{"compound": "delafossite PdCoO₂", "space_group": "R-3m", "expt.": "highest zone-centre phonon 730 cm⁻¹ (delafossite, single crystal)", "method": "DFT-r2SCAN", "remark": "without LO-TO splitting", "ω_max(Γ) [cm-1]": 714}
{"compound": "SrGa₂Ge₂ (strontium gallium germanide)", "space_group": "P-3m1", "method": "DFT-r2SCAN", "(ρλ)_c [10⁻¹⁶ Ω m²]": 78.75}